Simulation summary

According to DFT-PBE, a neutral Nb vacancy (V(Nb)) in ordered NaTa₀.₅Nb₀.₅O₃ (space group R3) (40 atoms/cell) has an average outward breathing displacement of the defect's nearest neighbours of 0.216 angstrom and a displacement d_max of the most displaced host atom of 0.303 angstrom. According to DFT-r2SCAN, the (110) surface plane of InTiF₄ (space group P4̄3m) (d_slab = 7.2 Å) has an IP of 3.69 eV. According to PET-MAD-S 1.6+D3(BJ) (machine-learned potential), neutral antisite Ge on the Sn sublattice (Ge(Sn)) in ordered Sn₀.₂₅Si₀.₂₅Ge₀.₅ (space group I4̄2d) (in-plane strain: -3% biaxial, plane: (001), cell size: 32 atoms, μ_i = μ_i(pure element)) has an E_form of -0.08 eV. At the DFT-r2SCAN level, an isolated sheet of aluminum trifluoride (AlF₃) shows a max. Γ phonon freq. (computed cell) of 758.6 cm-1. According to DFT (LDA), the (112̄0) surface plane of Si₄C (space group R3m) (d_slab = 5.2 Å) (remark: doubtful: it includes the strain energy of another functional's geometry) has a surface energy σ of 1.18 J/m². According to DFT-PBEsol, PbSnSTe (space group R3m) has an a-axis lattice constant of 4.303 angstrom, a c-axis length of 20.99 angstrom, a ρ_calc of 7.185 g/cm^3, a mean distance to the closest neighbouring atom of 2.971 angstrom and a shortest interatomic distance d_min of 2.895 angstrom. According to PW91, monoclinic gallia (remark: doubtful: it includes the strain energy of another functional's geometry) has a formation energy of -1.91 eV atom⁻¹. In experiments on it, the formation enthalpy is -259.9 kcal/mol (298 K). At the revPBE level, N incorporated on the B sublattice (N(B)) (site 3 of 3) in NbW₃B₄ (space group Amm2) (substitution level 1/12) shows an electronic DOS in a window of about ±0.4 eV centered on the Fermi energy of 0.366 states/eV per atom. At the EAM (force field) level, Co₂AgCu (space group P4mm) shows a volume of 13.1 A^3/atom. At the DFT-PBE level, neutral antisite Mo on the W sublattice (Mo(W)) in ordered W₀.₅Mo₀.₅N (space group P3m1) (in-plane strain: +1% biaxial, plane: (0001), cell size: 36 atoms, μ_i = μ_i(pure element)) shows an E_form of -0.44 eV. At the DFT-PBE level, the (100) surface plane of ordered Ga₀.₆Al₀.₄Sb (space group Imm2) (d_slab = 6.5 Å) (remark: doubtful: it includes the strain energy of another functional's geometry) shows a surface energy σ of 0.53 J/m². At the HSE06@PBE level, the (112̄0) surface plane of ordered Si₀.₅Ge₀.₅ (space group R3̄m) (3.9 Å film with H-terminated surfaces) shows a conduction band minimum below the vacuum level of 2.57 eV. According to DFT (LDA), NbWCN (space group Cm) has a shortest interatomic distance d_min of 2.160 angstrom. According to DFT-PBE, the (110) surface plane of Nb₃NiZn (space group I4mm) (d_slab = 4.7 Å) has a surface energy σ of 1.80 J/m². According to r2SCAN+D3(BJ), an isolated sheet of monoclinic indium monoselenide (3 ML) has a conduction band minimum below the vacuum level of 3.91 eV. Experimentally, InSe (layered, R3m) has an electron affinity of 4.45 eV (few layers). At the DFT-r2SCAN level, the (110) surface plane of beta-gallium(III) nitride (d_slab = 4.9 Å) shows a conduction band minimum below the vacuum level of 4.13 eV. Measurements on GaN (P63mc) find an electron affinity of 4.1 eV (n-type). At the DFT-PBEsol level, the (100) surface plane of ordered CrP₀.₅As₀.₅ (space group Pmn2₁) (d_slab = 9.3 Å) (remark: doubtful) shows a calculated bandgap energy of 0.00 eV. According to DFT-PBEsol, the (101) surface plane of C11b tungsten disilicide (d_slab = 14.9 Å) has an electronic DOS in a window of about ±0.2 eV centered on the Fermi energy of 0.379 states/eV per atom. According to DFT (LDA), neutral antisite Nb on the Ti sublattice (Nb(Ti)) in NbTiS₄ (space group P6̄m2) (24-atom simulation cell, with respect to the elemental phases) (remark: doubtful: it includes the strain energy of another functional's geometry) has an E_form of 0.45 eV. At the DFT-r2SCAN level, Pb incorporated on the Al sublattice (Pb(Al)) (site 3 of 4) in kyanite (Al₂SiO₅) (space group P1̄) (substitution level 1/8) (remark: doubtful) shows a ΔE_sub of 8.70 eV. At the DFT-HSE06 level, a sheet of BiSbSeTe2 (space group P2/m) (2 layers) shows an IP of 5.27 eV. According to DFT-r2SCAN, the (110) surface of NiSi (space group Pmmn) (8.8 Å film) has a calculated bandgap energy of 0.00 eV. Measurements on bulk NiSi (Pnma) find a band gap of 0 eV (metallic, no gap). According to DFT-PBE, argutite (germanium oxide) has a volume of 9.9 A^3/atom. In the lab, it shows a volume of 9.20 Å³/atom (diffraction). At the DFT (LDA) level, the (001) surface plane of calcium acetylide (CaC₂) (space group I4/mmm) (d_slab = 15.8 Å) shows an IP of 6.09 eV. According to DFT-r2SCAN, the (100) surface plane of ZrLiSiAs (space group P4/nmm) (d_slab = 7.3 Å) (remark: doubtful: it includes the strain energy of another functional's geometry) has a surface energy σ of 1.76 J/m². At the PBE+D3(BJ) level, an isolated sheet of PbSn₃O₄ (space group Pmm2) (2 ML) shows a cleaving energy of 0.58 J/m². According to DFT-HSE06, ordered Hf₀.₂₅Zr₀.₅Ti₀.₂₅O₂ (space group I4̄) has a calculated bandgap energy of 5.12 eV. At the PBE+U level, ordered Hf₀.₅Ti₀.₅O₂ (space group I4₁/a) shows a calculated bandgap energy of 3.60 eV. When Hf0.5Ti0.5O2 (orthorhombic, Pbcn) is measured, the optical gap is 3.42 eV (film, annealed, indirect allowed transition, XPS Hf:Ti 0.38:0.62, optical absorption). At the rVV10 level, a neutral Bi vacancy (V(Bi)) (site 2 of 3) in α-Bi₂SeO₅ (32 atoms/cell) shows a calculated largest gap near E_F of 1.862 eV and a calculated energy gap between occupied and unoccupied states of 0.561 eV. According to DFT-PBEsol, Ga2AlSb3 (space group Imm2) has a volume of 28.7 A^3/atom. According to DFT-PBE, a neutral Cr vacancy (V(Cr)) in chromium disilicide (CrSi₂) (space group P6₄22) (27 atoms/cell) has an average outward breathing displacement of the defect's nearest neighbours of -0.033 angstrom and a displacement d_max of the most displaced host atom of 0.081 angstrom. According to vdW-DF-C09, the (112̄0) surface plane of ordered In₀.₅Al₀.₅Sb₀.₅As₀.₅ (space group P3m1) (d_slab = 19.7 Å) (remark: doubtful: it includes the strain energy of another functional's geometry) has a surface energy σ of 0.63 J/m².